DFT results

Task: estimate the DFT-PBEsol result for half-Heusler hafnium nickel tin [F-43m, cubic] (uniaxial strain ε = -3% along [111]).
Answer: calculated energy band gap 0.2 eV
Experiment gives HfNiSn (F-43m) a band gap of 0.49 eV (roughly, above 200 K, from the activation of conduction, on a single crystal).

Q: What does LAK give for TiRu3CN3 [P3m1]?
A: The calculated energy band gap is 0.0 eV.

Q: What does DFT-PBE give for PtNiSi2 [P21, monoclinic] (under an applied pressure of 12 GPa)?
A: The calculated energy band gap is 0.0 eV.

Q: What does DFT-r2SCAN give for Mo2SeTe3 [P3m1, trigonal]?
A: The calculated energy band gap is 0.7 eV.

Task: estimate the HSE06@PBE result for Zn4MgO5 [Imm2, orthorhombic].
Answer: calculated energy band gap 2.9 eV
Experiment gives Zn0.8Mg0.2O (alloy, wurtzite, P63mc) an optical gap of 3.75 eV (film, 300 K, nominal composition, Mg fraction 0.1725 by EDX, Tauc plot of absorption).

Task: estimate the GW (G0W0@PBE) result for HAlO2 [Pmn21] (at 10 GPa).
Answer: calculated energy band gap 9.1 eV

Task: estimate the HSEsol result for MgCaGe [F-43m, cubic].
Answer: calculated energy band gap 1.1 eV

Task: estimate the WC result for NiCo3B2 [Fmm2, orthorhombic].
Answer: calculated energy band gap 0.0 eV

Q: What does HSE06@PBE give for SrZrO3 [Pnma]?
A: The calculated energy band gap is 5.7 eV.

Task: estimate the DFT-HSE06 result for GaInPAs [P3m1, trigonal].
Answer: calculated energy band gap 0.3 eV

Q: What does DFT (LDA) give for TiMo3S4Se4 [Pmm2]?
A: The calculated energy band gap is 0.0 eV.

Q: What does DFT (LDA) give for TaTiC2 [P2/m, monoclinic]?
A: The calculated energy band gap is 0.0 eV.

Task: estimate the HSEsol result for Pb3MgO4 [I4mm, tetragonal] (under biaxial strain of +2.25% in the (001) plane).
Answer: calculated energy band gap 2.9 eV

Task: estimate the PBEsol0 result for GaScO3 [Pnma, orthorhombic].
Answer: calculated energy band gap 6.4 eV

Task: estimate the HSE06@PBE result for LiBaGaF6 [P-31c] (+1% uniaxial strain along [0001], other dimensions held).
Answer: calculated energy band gap 8.3 eV

Q: What does DFT-PBE give for Ti3NbC4 [R-3m, rhombohedral] (under biaxial strain of -2% in the (0001) plane)?
A: The calculated energy band gap is 0.0 eV.

Q: What does HSEsol give for perovskite lanthanum scandate (under biaxial strain of +2% in the (001) plane)?
A: The calculated energy band gap is 5.8 eV.
As measured, unstrained LaScO3 (Pnma) has a band gap of 6.0 eV (onset of optical conductivity).

Task: estimate the HSE06@PBE result for RuLaCa2O6 [R-3, rhombohedral] (keeping the Sr2LaRuO6 lattice).
Answer: calculated energy band gap 2.4 eV

Q: What does DFT-PBEsol give for ScInN2 [R-3m] (+1% biaxial strain in the (0001) plane)?
A: The calculated energy band gap is 1.9 eV.

Q: What does RPBE give for GeSiS4 [I-4] (+1.2% uniaxial strain along [110])?
A: The calculated energy band gap is 2.4 eV.

Q: What does DFT-HSE06 give for SnC (tin carbide) [R3m, rhombohedral]?
A: The calculated energy band gap is 1.5 eV.

Task: estimate the HSE06@PBE result for AlBN2 [Cm, monoclinic] (under an applied pressure of 12 GPa).
Answer: calculated energy band gap 3.6 eV

Q: What does GW (G0W0@PBE) give for HfO2 (hafnia) [P42/nmc, tetragonal] (uniaxial strain ε = -1% along [001])?
A: The calculated energy band gap is 6.2 eV.
Measurements on HfO2 (phase not stated) find a band gap of 6.0 eV (gate dielectric).

Task: estimate the HSE06@PBE result for rock-salt lithium chloride [Fm-3m, cubic].
Answer: calculated energy band gap 7.9 eV
In the lab, it shows a band gap of 9.4 eV (NaCl structure).

Task: estimate the DFT-PBE result for W3MoO12 [I4mm] (at 12 GPa).
Answer: calculated energy band gap 0.5 eV

Task: estimate the DFT-PBE result for Au2ClBr [I41md, tetragonal] (under biaxial strain of -3.6% in the (001) plane).
Answer: calculated energy band gap 2.1 eV

Q: What does DFT-PBEsol give for Mo5WC6 [Amm2, orthorhombic]?
A: The calculated energy band gap is 0.0 eV.

Task: estimate the DFT-PBE result for ZnCdTe2 [P3m1, trigonal] (uniaxial strain ε = +0.8% along [1-100]).
Answer: calculated energy band gap 0.8 eV

Task: estimate the DFT-PBEsol result for BaHg3 [Pm-3m].
Answer: calculated energy band gap 0.0 eV

Q: What does DFT-r2SCAN give for AgBiF4 [Cmmm]?
A: The calculated energy band gap is 1.9 eV.

Task: estimate the r2SCAN+rVV10 result for MnAl (manganese aluminum) [Pm-3m, cubic].
Answer: calculated energy band gap 0.0 eV

Task: estimate the r2SCANh result for ScPb2SbO6 [P4/mmm] (P4/mmm order with 67% unlike pairs).
Answer: calculated energy band gap 3.4 eV